La2ZrN3 (P-3m1)
functional: hybrid DFT (HSE06)
remark: without LO-TO splitting
ω_max(Γ): 491 1/cm

Al5PAsSb3 (Imm2)
functional: DFT (PBEsol)
remark: without LO-TO splitting
ω_max(Γ): 385 1/cm

FrLuTe2 (P6_3/mmc)
functional: PET-MAD-S 1.6 (machine-learned potential)
remark: without LO-TO splitting
ω_max(Γ): 138 1/cm

K3ClBr2 (P-3m1), at 1.5 GPa
functional: DFT (PBEsol)
remark: without LO-TO splitting
ω_max(Γ): 182 1/cm

TiNi5 (Cmmm), uniaxial strain ε = -1% along [001]
functional: MACE-MPA-0 (machine-learned potential)
remark: without LO-TO splitting
ω_max(Γ): 260 1/cm

MnCu2Al Heusler alloy (Fm-3m)
functional: DFT (r2SCAN)
remark: without LO-TO splitting
ω_max(Γ): 284 1/cm

ClF3 (Cmc2_1)
functional: r2SCAN+D3(BJ)
remark: doubtful: it relaxed to a cell whose proportions differ from the given one's by over 8%; without LO-TO splitting
ω_max(Γ): 753 1/cm

Cu2AlGaTe4 (I-4)
functional: hybrid DFT (HSE06)
remark: without LO-TO splitting
ω_max(Γ): 309 1/cm

Cs2ZnCl2Br2 (I4/mmm)
functional: DFT (PBEsol)
remark: without LO-TO splitting
ω_max(Γ): 184 1/cm

LiFeCl4 (I-4)
functional: DFT (PBEsol)
remark: without LO-TO splitting
ω_max(Γ): 369 1/cm

CaAu2AgZn2 (P-3m1), -1% (0001) biaxial strain
functional: MACE-MPA-0 (machine-learned potential)
remark: without LO-TO splitting
ω_max(Γ): 164 1/cm

2H-WSe2 (P6_3/mmc), +4.5% (0001) biaxial strain
functional: r2SCAN+rVV10
remark: without LO-TO splitting
ω_max(Γ): 294 1/cm
observed: unstrained WSe2 (P63/mmc): highest zone-centre phonon = 310 cm⁻¹ (resonant Raman scattering)

MgZnTe2 (I-42d), +0.5% biaxial strain in the (110) plane
functional: DFT (r2SCAN)
remark: without LO-TO splitting
ω_max(Γ): 258 1/cm

TiAuAl (F-43m)
functional: DFT-LDA
remark: without LO-TO splitting
ω_max(Γ): 286 1/cm

Al5As4Sb (I-4m2), -1% uniaxial strain along [001]
functional: DFT (r2SCAN)
remark: without LO-TO splitting
ω_max(Γ): 383 1/cm

PbSn4S5 (R-3m)
functional: DFT (PBEsol)
remark: without LO-TO splitting
ω_max(Γ): 229 1/cm

TaMo2N3 (Amm2)
functional: PET-OMAD-S (machine-learned potential)
remark: without LO-TO splitting
ω_max(Γ): 555 1/cm

Sr4AsBiO (I4mm)
functional: DFT (r2SCAN)
remark: without LO-TO splitting
ω_max(Γ): 309 1/cm

WC-type ZrS, +2% (10-10) biaxial strain
functional: DFT (PBEsol)
remark: without LO-TO splitting
ω_max(Γ): 318 1/cm

elpasolite Cs2NaLuF6
functional: DFT (r2SCAN)
remark: without LO-TO splitting
ω_max(Γ): 479 1/cm

AlB2PAs2 (Imm2)
functional: DFT (PBEsol)
remark: without LO-TO splitting
ω_max(Γ): 709 1/cm

Cu2In2S3Te (C2), +3.6% shear, axes [100] and [010]
functional: PET-MAD-S 1.6+D3(BJ) (machine-learned potential)
remark: without LO-TO splitting
ω_max(Γ): 313 1/cm

CoMoN2 (P6_3mc)
functional: DFT (PBEsol)
remark: without LO-TO splitting
ω_max(Γ): 800 1/cm

Ag4Cl3Br (I-42m), +1.5% [001] uniaxial strain, lateral dimensions fixed
functional: DFT (PBEsol)
remark: without LO-TO splitting
ω_max(Γ): 197 1/cm